InGaS2 (P-6m2), +2% biaxial strain in the (0001) plane, other dimensions held by PBE+D3(BJ) => nearest-neighbor distance averaged over all atoms 2.466 angstrom, shortest In–neighbor distance in the first coordination shell 2.517 angstrom, longest In bond length in the first coordination shell 2.790 angstrom
tetragonal WMoO6 (No. 99) by DFT-PBEsol => a-axis length 5.284 angstrom, cell length c 3.987 angstrom, mass density 5.606 g/cm^3, nearest-neighbor distance averaged over all atoms 1.805 angstrom, longest Mo bond length in the first coordination shell 1.888 angstrom
monoclinic WMo3S6Se2 (No. 8) by GFN1-xTB (tight binding) (remark: doubtful: it relaxed to a cell whose proportions differ from the given one's by over 8%) => calculated lowest direct bandgap 1.315 eV
Cu15Al4 (P4/mmm), -1% biaxial strain in the (001) plane by EAM (force field) => cell volume per atom 12 A^3/atom
trigonal InGa3S4 (No. 156) by PET-OMat-S+D3(BJ) (machine-learned potential) => C44 11.17 GPa, ν (Hill average) 0.240
rhombohedral As2Te2Se (No. 160) by PBE+D3(BJ) => ΔHf 0.0 eV atom⁻¹
hexagonal tripotassium antimonide by HSE06@PBE => calculated bandgap 1.0 eV; vs observed: band gap 1.1 eV (α)
tetragonal TiVO4 (No. 113), (001) in-plane biaxial strain of +0.5% by DFT-PBEsol => total magnetic moment per atom 0.2 μB/atom
monoclinic In3Al2GaP3As3 (No. 8), -1% [001] uniaxial strain by HSE06@PBE => calculated bandgap 1.8 eV
half-Heusler MgAuSn (No. 216) by DFT-PBE => cell volume per atom 23 A^3/atom; vs observed: volume 21.95 Å³/atom (diffraction)
orthorhombic Au4In7Sb (No. 38), +1.5% [010] uniaxial strain by DFT-PBEsol => cell volume per atom 24 A^3/atom
PtNi3Ge4 (Pm) by DFT-PBE => cell volume per atom 15 A^3/atom
orthorhombic LiPbAlAs2 (No. 47) by DFT (LDA) => mass density 5.345 g/cm^3, nearest-neighbor distance averaged over all atoms 2.608 angstrom, a-axis length 3.697 angstrom, cell length b 4.612 angstrom, cell length c 7.124 angstrom, mean distance d_avg of the 4 nearest atoms from the Li site 2.663 angstrom
monoclinic PdNiSi2 (No. 11) by DFT-PBEsol => a-axis length 5.360 angstrom, cell length b 3.395 angstrom, cell length c 5.841 angstrom, mass density 6.913 g/cm^3, nearest-neighbor distance averaged over all atoms 2.330 angstrom, β (conventional cell) 90.44 deg
tetragonal La2ScYO6 (No. 123) by DFT-PBEsol (remark: doubtful: it includes the strain energy of another functional's geometry) => ΔHf -3.3 eV atom⁻¹
orthorhombic KLaHf2O6 (No. 38) by DFT-PBEsol => mass density 7.684 g/cm^3, nearest-neighbor distance averaged over all atoms 2.176 angstrom, a-axis length 8.221 angstrom, cell length b 5.746 angstrom, cell length c 5.773 angstrom, mean distance d_avg of the 6 nearest atoms from the Hf site 2.056 angstrom